How well do first-principles methods describe PdP2O6 (Pmna)?

Volume
- calculated, PBEsol: 13.74 Å³/atom
- calculated, PBE: 14.52 Å³/atom
- calculated, vdW-DF2: 13.8 Å³/atom
- calculated, r2SCAN: 13.59 Å³/atom
- calculated, N12: 14.35 Å³/atom
- calculated, MACE-MPA-0 (machine-learned potential): 15.34 Å³/atom
- calculated, HSE06: 14.23 Å³/atom
- calculated, r2SCAN+rVV10: 12.97 Å³/atom
- calculated, r2SCANh: 13.6 Å³/atom
- lab: 13.41 Å³/atom (diffraction)